Compound, Symmetry, Case, Method, Remark, Result, measured
tetragonal Mg3RhCu2 intermetallic, P4/mmm, -, r2SCAN+SOC, -, mean atomic volume 15.1 Å³ per atom, -
orthorhombic NiSi2 (nickel silicide), Cmce, -, r2SCAN, -, electrical resistivity at 300 K 19.0 μΩ-cm, NiSi2 (Fm-3m): resistivity 50 μΩ cm (295 K)
cubic Li12Bi3Sb (lithium bismuth antimonide), Pm-3m, -, LDA, -, bulk modulus B0 34 GPa, -
tetragonal SrAuZn3 intermetallic, I4mm, -, vdW-DF2, -, mean atomic volume 23.8 Å³ per atom, -
rhombohedral LaCuAuAg intermetallic, R3m, -, HSE06, -, formation enthalpy -0.38 eV/atom, -
Mg2SnGeS6, R3, -, evGW@r2SCAN, -, theoretical energy band gap 2.57 eV, -
Y2AuAg3, P4mm, -, AM05, -, DOS near EF (about ±0.2 eV) 0.399 states/eV per atom, -
monoclinic KLi2SbSe3S, Cm, -, HSE06, doubtful: it includes the strain energy of another functional's geometry, KLi2SbSe4–KLi2SbS4 mixing energy (I-42m endmembers as reference) 2.270 meV per atom, -
tetragonal HfGeSe4, I41/a, under uniaxial strain of -1.2% in the [100] direction, SevenNet-0 (machine-learned potential), -, lowest optical phonon frequency at Γ (imaginary shown as negative) 56.33 cm-1, -
rhombohedral BaHfSe3 (barium hafnium selenide), R-3c, -, r2SCAN, -, direction-averaged hole mass mh (harmonic mean) 0.257 m₀, -
monoclinic Ca2SiSe2S2, Cc, -, LDA, doubtful: it includes the strain energy of another functional's geometry, Ca2SiS4–Ca2SiSe4 mixing energy (Ama2 endmembers as reference) -5.07 meV per atom, -
antiperovskite Ni3ZnC, -, (001) in-plane biaxial strain of +1.6%, SCAN, -, DOS near EF (about ±0.2 eV) 0.911 states/eV per atom, -